## ordered Al₀.₅In₀.₅ in R-3m
PBEsol results
K_0: 55 GPa

## tetragonal ZrO₂
r2SCAN results
remark: without LO-TO splitting
top zone-centre optical mode: 647 cm-1
measured: highest zone-centre phonon 648 cm⁻¹ (tetragonal, powder, Raman spectroscopy)

## α-Ca, -3% [001] uniaxial strain, lateral dimensions fixed
PBEsol results
electronic density of states near the Fermi level (within about 0.2 eV): 1.293 states/eV per atom

## FeCo₄ in I4/mmm, -1% [100] uniaxial strain
PBEsol results
unit-cell edge length c: 17.65 Å
mass density: 9.226 g/cm3
mean NN distance: 2.422 Å
distance from cobalt to the closest atom in its first coordination shell: 2.420 Å
largest Co–ligand distance in the first coordination shell: 2.512 Å
mean strain normal to the load axis: 0.269 %

## BiGaTe3, sheet
WC results
remark: doubtful
electron affinity χ: 4.11 eV

## SrMg₂Al₂ in Cm
PBE results
average volume per atom: 26.0 Å³ per atom

## CaZrRh₂In₁₀ in Pmmm
PBEsol results
electronic density of states near the Fermi level (within about 0.4 eV): 0.420 states/eV per atom

## ordered PbSe₀.₅Te₀.₅ in Pmn2₁
rev-vdW-DF2 results
average volume per atom: 32.2 Å³ per atom

## BiSbS₂ in P3m1
PBEsol+D3(BJ) results
average volume per atom: 24.4 Å³ per atom

## TiAsCl in P3m1
r2SCAN+rVV10 results
remark: doubtful
average electron effective mass: 5.28 mₑ

## MgSc₂PbO₆ in Imm2
LAK results
hole effective mass (harmonic mean over directions): 1.264 mₑ

## MnAgAl₂ in P4/mmm, with the lattice vectors of MnNiAl₂
r2SCAN results
magnetic moment per atom: 0.36 μB/atom